TiZr, (100) film, about 8 Å thick ({11-20} on the underlying hexagonal axes), with V for the outermost Ti / RPBE / density of states within about 0.2 eV of the Fermi level 1.175 states/eV per atom / spin polarisation near the Fermi level -0.77 % / largest spin moment on one atom 1.838 μB
rhombohedral Bi2Se3, freestanding sheet, 1-layer / MACE-MPA-0+D3(BJ) (machine-learned potential) / cleavage energy 0.37 J/m²
AuPdSn8 (space group C222, No. 21) / PBE / lattice constant a 6.636 Å / lattice constant b 11.79 Å / lattice constant c 6.551 Å / density 8.118 g/cm³ / mean distance to the nearest neighbour 2.842 Å / shortest distance between two atoms 2.829 Å
anatase-type O2Sn, (110) face, 4.3 Å thick layer / HSE06@PBE / theoretical band gap 2.83 eV [experiment: bulk O2Sn (P42/mnm): band gap = 3.6 eV (300 K, optical)]
zinc-blende AlP (space group F-43m, No. 216), neutral aluminum self-interstitial, calculated in a cell of 54 atoms / LDA (remark: doubtful: the moment doesn't fit the electron count, so bands are partly filled on this k-mesh) / net spin moment of the cell 0.544 μB / largest spin moment on one atom 0.009 μB
Mo6W (space group C2/m, No. 12), (110) face, 8.7 Å thick layer / r2SCAN (remark: doubtful: it includes the strain energy of another functional's geometry) / surface energy 3.28 J/m²
CrFeTe2 (space group P-3m1, No. 164), (10-10) face, 6.9 Å thick layer / PBE / net moment 1.34 μB per atom
t-O2Zr, (100) face, 7.2 Å thick layer / PBE / surface energy 1.01 J/m² [experiment: O2Zr (tetragonal, P42/nmc): mean surface energy = 0.9 J/m² (nanostructure, surface enthalpy, nanocrystalline samples, area from XRD crystallite size, oxide melt solution calorimetry)]
Sb2SeTe2 (space group Cm, No. 8) / PBE / volume 32.8 Å³ per atom [experiment: Sb2SeTe2 (R-3m): volume = 30.32 Å³/atom (302 K, diffraction)]
h-BN-type MgO, (10-10) face, 9.1 Å thick layer / HSE06@PBE / electron affinity 1.93 eV [experiment: MgO (Fm-3m): electron affinity = 1 eV]
α-cristobalite O2Si, (100) face, 12.7 Å thick layer / PBE0@PBE / theoretical band gap 5.04 eV [experiment: bulk O2Si (phase not stated): band gap = 9.0 eV (indirect)]
NiCoAl (space group F-43m), (110) surface, 9.7 Å film / PBE / density of states within about 0.2 eV of the Fermi level 1.334 states/eV per atom / spin polarisation near the Fermi level -68.08 % / largest spin moment on one atom 1.309 μB
Pt2Si (space group I4/mmm, No. 139), (100) face, 5.9 Å thick layer / PBEsol / mean distance to the nearest neighbour 2.417 Å / distance between the film's outermost nuclei 3.934 Å / shortest distance between two atoms 2.407 Å
hexagonal Li3P, (11-20) face, 4.2 Å thick layer / PBE+D3 / ionization potential 3.25 eV
ordered MoS0.25Se0.25Te1.5 (space group Pm, No. 6), neutral tellurium vacancy (site 4 of 6), calculated in a cell of 24 atoms / PBE0 / theoretical widest gap near the Fermi level 1.302 eV / theoretical gap between filled and empty levels 1.302 eV
CGeSi2 (space group P3m1, No. 156), neutral silicon-on-carbon antisite defect, calculated in a cell of 36 atoms / rev-vdW-DF2 / density of states within about 0.4 eV of the Fermi level 0.198 states/eV per atom
4H-CSi, (10-10) face, d_slab = 5.3 Å, hydrogen termination / HSE06@PBE / theoretical band gap 4.21 eV [experiment: bulk CSi (4H, P63mc): band gap = 3.2 eV (indirect)]
CuAu-type InMg / PBEsol / density of states within about 0.2 eV of the Fermi level 0.393 states/eV per atom / mean Fermi velocity 12.95 10⁵ m/s
delafossite CoO2Pd (space group R-3m, No. 166), (11-20) face, 7.0 Å thick layer / PBEsol / density of states within about 0.2 eV of the Fermi level 0.520 states/eV per atom / spin polarisation near the Fermi level -45.06 % / largest spin moment on one atom 1.430 μB
Al2NP (space group R3m, No. 160), neutral nitrogen vacancy, calculated in a cell of 28 atoms / PBEsol / mean outward shift of the defect site's first shell of neighbours 0.049 Å / largest shift of a host atom 0.565 Å
O4TiW (space group Pnc2, No. 30), neutral titanium-on-tungsten antisite defect, calculated in a cell of 24 atoms / r2SCAN / density of states within about 0.4 eV of the Fermi level 0.457 states/eV per atom
β-NOTa, (001) face, 10.3 Å thick layer / PBE / electron affinity 5.00 eV
Cd3Hg3Se2Te4 (space group P1, No. 1), neutral selenium vacancy (site 1 of 2), calculated in a cell of 24 atoms / PBEsol / mean outward shift of the defect site's first shell of neighbours -0.044 Å / largest shift of a host atom 1.557 Å
MgS (space group P63mc), (10-10) surface, 3.4 Å film / LDA / mean distance to the nearest neighbour 2.331 Å / distance between the film's outermost nuclei 3.078 Å / shortest distance between two atoms 2.327 Å